[PBEsol] BaSrZr₂O₆ [Amm2], (001) in-plane biaxial strain of +2.4%: mean atomic volume = 14.8 Å³/atom
[PBEsol+U] Zn2SSe [P-4m2]: mean atomic volume = 19.9 Å³/atom
[MACE-MPA-0 (machine-learned potential)] Mg₂CuZnO₄ [P4/mmm]: mean atomic volume = 9.8 Å³/atom
[r²SCAN] Sr₂CaTi₃O₉ [P4/mmm]: mean atomic volume = 11.8 Å³/atom
[SevenNet-0 (machine-learned potential)] LaLuAl2O6 [Imm2]: mean atomic volume = 10.7 Å³/atom
[CHGNet 0.3.0+D3(BJ) (machine-learned potential)] Mo2TeS3 [Cm], +1% uniaxial strain along [001]: mean atomic volume = 18.6 Å³/atom
[PBE] MgZnSn₂O₆ [R3], (0001) in-plane biaxial strain of +1%: mean atomic volume = 12.0 Å³/atom
[PBE] ZnAl2Se4 [I-4], -1% uniaxial strain along [001]: mean atomic volume = 24.8 Å³/atom; vs observed: unstrained ZnAl2Se4 (I-4): volume 23.58 Å³/atom (diffraction)
[GFN1-xTB (tight binding)] Sn₅Ge₅Si₂ [Cm]: mean atomic volume = 27.0 Å³/atom
[BLYP] zinc-blende ZnS: mean atomic volume = 21.3 Å³/atom; vs observed: volume 19.84 Å³/atom (diffraction)
[PET-OMat-S (machine-learned potential)] CoCu₃ [I4/mmm]: mean atomic volume = 11.6 Å³/atom
[PET-OMat-S (machine-learned potential)] CdZn₃S₄ [Pm], (100) in-plane biaxial strain of -1.6%: mean atomic volume = 21.2 Å³/atom
[r²SCAN] SrAl₂Si₂ [P3̄m1]: mean atomic volume = 22.6 Å³/atom
[PBEsol] C15 LuCo₂: mean atomic volume = 14.0 Å³/atom; vs observed: volume 15.06 Å³/atom (diffraction)
[MACE-MPA-0 (machine-learned potential)] SnSiGe₂O₈ [C2/m], C2/m-ordered, unlike-pair fraction 33%: mean atomic volume = 10.0 Å³/atom
[optB88-vdW] MoHfP₂ [P3̄m1]: mean atomic volume = 16.3 Å³/atom
[LAK] C54 TiSi2 [Fddd]: mean atomic volume = 14.1 Å³/atom; vs observed: volume 14.14 Å³/atom (diffraction)
[PBE] LuLaRu6Ge4 [P6/mmm], at 3 GPa: mean atomic volume = 17.2 Å³/atom
[r²SCAN] galaxite (manganese aluminate), (001) in-plane biaxial strain of -2.4%: mean atomic volume = 9.6 Å³/atom
[PBE] HfS2 [I41/amd]: mean atomic volume = 23.9 Å³/atom
[MACE-MPA-0 (machine-learned potential)] RhCo [Pm3̄m]: mean atomic volume = 13.0 Å³/atom
[PBEsol] InAl2 [I4/mmm], at 8 GPa: mean atomic volume = 17.5 Å³/atom
[SevenNet-l3i5 (machine-learned potential)] HfZrGe₂O₈ [Pm]: mean atomic volume = 11.8 Å³/atom
[r²SCAN+rVV10] SnSi₅ [P2₁/m], (001) in-plane biaxial strain of +1%: mean atomic volume = 22.5 Å³/atom